With DFT-r2SCAN, we obtain for the 193Ir Mössbauer parameters of Mg6IrIn2 (P-62m) an isomer shift against Ir metal (Ir) of 0.02 mm/s.
With r²SCAN+U+rVV10, we obtain for NiGa2Cl8 (C2/c) an elastic constant (C44) of 8.2 GPa, an elastic constant (C55) of 14.5 GPa, an elastic constant (C66) of 8.0 GPa, an elastic constant (C15) of -9.6 GPa, an elastic constant (C25) of -0.4 GPa and an elastic constant (C35) of -7.6 GPa.
With DFT-r2SCAN, we obtain for Y-124 (Y124) an interband ε2 (3 eV) of 2.0 and an interband ε2 (5 eV) of 1.9.
Calculations on BaAm(PO4)2 (C2/c) with DFT-r2SCAN yield a calculated least direct gap of 0.63 eV and a calculated band gap with spin-orbit coupling of 0.62 eV.
With r²SCAN+rVV10, we obtain for GeOF2 (C2/m) a formation energy of -2.25 eV per atom.
With r²SCAN+rVV10, we obtain for YAsSe4 (P-1) a mean Bader charge (Y) of 1.96 e, a mean Bader charge (As) of 0.62 e and a mean Bader charge (Se) of -0.64 e.
Calculations on C16H22La2O14P4 (P-1) with r²SCAN+rVV10 shifted to the HSE06 gap yield an onset of direct absorption at 1 per μm of 4.93 eV, a calculated onset above band gap of 0.01 eV, an onset of direct absorption at 10 per μm of 5.19 eV, a direct absorption at 589 nm of 0.00 per μm and an efficiency of an ideal solar cell 0.5 μm thick by direct absorption of 0.0 %.
With r²SCAN+rVV10, we obtain for Sb2Te2Se (R3m) a bulk modulus of 33 GPa. Experiment gives Sb2Te2Se (R-3m) a bulk modulus of 44 GPa (powder, high-pressure X-ray diffraction).
Calculations on Rb2PdH4 (P42/mnm) with DFT-r2SCAN yield an electron density of states mass of 1.2 m_e, an effective density of conduction states at 300 K of 3.2e+19 per cm³, a distance to the next conduction band of 0.87 eV, a hole mass of 12 m_e, a hole density of states mass of 26 m_e and an effective density of valence states at 300 K of 3.3e+21 per cm³.
With DFT-HSE06, we obtain for TlPaF6 (R-3m) a calculated least direct gap of 4.72 eV, a calculated band gap with spin-orbit coupling of 4.66 eV and a calculated least direct gap with spin-orbit coupling of 4.67 eV.
Calculations on TiNi15Sn4 (P4/mmm) with DFT-r2SCAN yield a nearest neighbours (Ni–Ni) of 2.51 Å, a nearest neighbours (Ti–Ni) of 2.51 Å and a nearest neighbours (Ni–Sn) of 2.60 Å.
Calculations on W2Ir5Pt (Amm2) with DFT-r2SCAN yield a unscreened plasma energy of free electrons of 4.09 eV, a least unscreened plasma energy over polarisations of 3.83 eV, a sunlight absorbed by an opaque piece of 39 %, a daylight through a 10 nm film of 12 %, a width of hyperbolic range of 0.00 eV and a mean interband ε2 from 800 to 2500 nm of 47.